## chalcopyrite silver indium ditelluride
PET-MAD-S 1.6 (machine-learned potential) results
cell volume per atom: 34.1 Å^3/atom
expt.: volume = 33.02 Å³/atom (diffraction)

## Y2InSi (Amm2)
r²SCAN results
DOS within ~0.2 eV of E$_F$: 0.629 states/eV per atom
orientationally averaged unscreened plasma frequency: 3.337 eV
direction-averaged resistivity scaling figure of merit (ρ$_{0λ}$): 18.71 10⁻¹⁶ Ω m²

## Mg3ZnSi2O8 (Cm)
HSE results
minimum first-shell coordination distance d$_{min}$ of Si: 1.705 Å
largest Si–ligand distance in the first coordination shell: 1.876 Å

## Cu3Au-type Ag$_3$Au
rVV10 results
ΔE$_f$: -0.05 eV/atom

## rhombohedral Cl$_6$NaRb$_2$Tl (R$\bar{3}$, No. 148)
HSE results
theoretical direct band gap: 3.417 eV

## monoclinic Cs$_4$Pt$_2$S$_2$SeTe (Cm, No. 8), P = 8 GPa
r²SCAN results
remark: without LO-TO splitting
highest phonon wavenumber at q = 0 (without LO–TO splitting): 344 cm^-1

## rhombohedral In$_2$LaO$_6$Sc (R$\bar{3}$, No. 148), lattice fixed to that of LaAlIn$_2$O$_6$
HSE results
theoretical band gap: 4.75 eV

## tetragonal AlW$_2$ (I4/mcm, No. 140)
SCAN+rVV10 results
DOS within ~0.4 eV of E$_F$: 0.623 states/eV per atom